Simulation summary

Within MS2, the (001) surface of monoclinic HfO2 [P21/c] (5.2 Å film) (remark: doubtful: the cells may differ in a second way, such as a distortion that only some of them made, so their differences needn't come from the stated change) is found to have a calculated band gap of 4.49 eV. As measured, bulk HfO2 (monoclinic, P21/c) has a band gap of 6.0 eV (approximate).

Within DFT-LDA, a two-dimensional (2D) nanosheet of NiBr2 [#166] (3 layers) is found to have a calculated band gap of 0.29 eV. In the lab, NiBr2 (R-3m) shows a band gap of 3.4 eV (film, 1 layer, 6 K, constant-current STS).

Within PBE0, ZnAs2 [#98] is found to have a calculated band gap of 1.86 eV. In the lab, ZnAs2 (P21/c) shows a band gap of 0.92 eV.

The (11-20) surface of MgCd2ZnS4 [P3m1] (10.0 Å film) was studied in GLLB-SC, where its calculated band gap equals 3.87 eV.

Within HSE, the HfTiO4 (001) surface [#13] (7.7 Å film) is found to have a calculated band gap of 3.85 eV. As measured, HfTiO4 (orthorhombic, Pbcn) has an optical gap of 3.42 eV (film, annealed, indirect allowed transition, XPS Hf:Ti 0.38:0.62, optical absorption).

Within GGA-PBEsol, the (11-20) surface of InBP2 [R3m] (5.4 Å film) is found to have a calculated band gap of 0.19 eV.

gamma-CsPbI3 [Pnma] was studied in r²SCAN, where its calculated band gap equals 2.89 eV.

GaAlO3 [#148] was studied in GGA-PBEsol, where its calculated band gap equals 4.03 eV. Experimentally, GaAlO3 (alloy, R-3c) has a band gap of 6.45 eV (film, XPS energy-loss onset).

WMoS4 [Pmma] was studied in PBE+D3(BJ), where its calculated band gap equals 0.75 eV. As measured, WMoS4 (alloy, P63/mmc) has a band gap of 1.4 eV (photoluminescence at ambient conditions).

A two-dimensional (2D) nanosheet of 1T-PtSSe (4 layers) was studied in r²SCAN, where its calculated band gap equals 0.00 eV.

Within HSE06@PBE, YGe2TaO8 [#119] is found to have a calculated band gap of 5.45 eV.

Within r²SCAN, a (110) slab of RhAl (about 8 Å thick, with Zr for the outermost Al) is found to have a calculated band gap of 0.00 eV.

Within GGA-PBEsol, SnGeSi4 [#8] is found to have a calculated band gap of 0.25 eV.

Li2CdSiO4 [Pmn21] was studied in r²SCAN+D3(BJ), where its calculated band gap equals 3.55 eV.

the CoAuGe2 (100) surface [#31] (7.3 Å film) was studied in GGA-PBE, where its calculated band gap equals 0.00 eV.

Within GGA-PBE, Mg3ZnO4 [#215] is found to have a calculated band gap of 2.65 eV.